[HISS] CoGe2 (Fm-3m): mean atomic volume = 14.1 Å^3/atom
[GGA-PBEsol] In2AlGaPAs3 (Cm): mean atomic volume = 24.6 Å^3/atom
[MEAM (force field)] TiAl3-type VPt3, +1% equibiaxial strain in (100): mean atomic volume = 14.6 Å^3/atom; vs experiment: unstrained VPt3 (I4/mmm): volume 14.36 Å³/atom (diffraction)
[r2SCAN+rVV10] Zn7S2Se3Te2 (R3m): mean atomic volume = 23.1 Å^3/atom
[r²SCAN] Hg3SSe2 (I-4m2): mean atomic volume = 28.3 Å^3/atom
[MACE-MPA-0 (machine-learned potential)] Hf4AuZn (Cmmm): mean atomic volume = 20.0 Å^3/atom
[MS0] D019 YAl3 (P63/mmc): mean atomic volume = 19.6 Å^3/atom
[PET-OMat-S+D3(BJ) (machine-learned potential)] ilmenite-type MgTiO3, +3% equibiaxial strain in (11-20): mean atomic volume = 10.7 Å^3/atom; vs experiment: unstrained MgTiO3 (R-3): volume 10.26 Å³/atom (diffraction)